First-principles data

crystal & space group & theory & result & experiment \\
\hline
germania (GeO₂) & P1 & GGA-PBE & theoretical least direct gap 3.35 eV & GeO2 (rutile, P42/mnm): band gap 4.68 eV \\
VAg₂O₄ & P-1 & r²SCAN & formation energy -1.35 eV per atom & - \\
VS2Cl2 & C2/m & GGA-PBE & formation energy -0.85 eV per atom & - \\
Na₂H₂S₃O₁₀F₂ & P2₁2₁2 & r²SCAN+rVV10 & volume 13.3 Å³ per atom & - \\
PtC₂O₂I₂ & Cmce & r²SCAN+D4 & density 4.31 g/cm³; energy above competing phases 199 meV/atom & - \\
RuBaO₄ & Cc & r²SCAN & formation energy -1.77 eV per atom & - \\
copper thiophosphate (Cu₃PS₄) & Pmn2₁ & r²SCAN+rVV10 & volume 16.9 Å³ per atom & volume 17.52 Å³/atom (diffraction) \\
KTiF5 & Cmcm & GGA-PBE & formation energy -3.31 eV per atom & - \\